DFT results

Re3Se2Te4 (space group P-6m2) was studied in DFT-LDA (remark: doubtful: it includes the strain energy of another functional's geometry), where its energy of formation equals 0.13 eV per atom.

Within MACE-MPA-0 (machine-learned potential), Co7Ir (space group P-6m2) (remark: without LO-TO splitting) is found to have a top optical phonon of 238 cm⁻¹.

Within HSE06+D3, C6Cl2N2S4 (space group P21/c) ((001) plane strained biaxially by -1.2%) is found to have a volume of 17.5 Å³ per atom. Experimentally, unstrained C6Cl2N2S4 (P21/c) has a volume of 16.90 Å³/atom (293 K, diffraction).

ScPtCu2 (space group P4/mmm) was studied in MN12-SX, where its density of states within about 0.2 eV of the Fermi level equals 0.441 states/eV per atom and its mean Fermi velocity equals 6.141 10⁵ m/s.

Mo3Ir2 (space group P4/mmm) was studied in LAK, where its density of states within about 0.2 eV of the Fermi level equals 0.444 states/eV per atom.

Within v2-sregTM, TaCoNiGa (space group F-43m) (in the TaCoNiAl lattice) is found to have a net moment of 0.31 μB per atom.

Within MVS, Ta3In2 (space group R-3m) (at p = 2 GPa) is found to have a density of states within about 0.2 eV of the Fermi level of 0.546 states/eV per atom.

MoAl5 (space group P321) was studied in DFT (r2SCAN), where its energy of formation equals -0.27 eV per atom.

Within HSE06+D3(BJ), Ti4O4TeS3 (space group I4mm) is found to have an onset of strong absorption (10 per μm) of 1.610 eV, a reflectance at 589 nm of 38.84 %, a refractive index at 589 nm of 3.992, an extinction coefficient at 589 nm of 1.089, a refractive index at 193 nm of 1.296 and an extinction coefficient at 193 nm of 1.926.

NaNCO (space group R3m) ((0001) plane strained biaxially by -2.4%) was studied in hybrid DFT (HSE06), where its calculated smallest direct gap equals 6.090 eV.

MnCoAl (space group I4mm) was studied in DFT (PBEsol), where its magnetocrystalline anisotropy per volume (positive for an easy axis) equals 2.010 MJ/m³, its orbital moment of the most magnetic element equals 0.027 μB, its Poisson's ratio (Hill average) equals 0.266, its longitudinal speed of sound in a polycrystal equals 6.404 km/s, its transverse speed of sound in a polycrystal equals 3.615 km/s and its elastic Debye temperature equals 529.0 K.

Within r²SCAN+D4, Cu2ZnSi2 (space group C2/m) ((001) plane strained biaxially by +1%) is found to have a density of states within about 0.2 eV of the Fermi level of 0.292 states/eV per atom.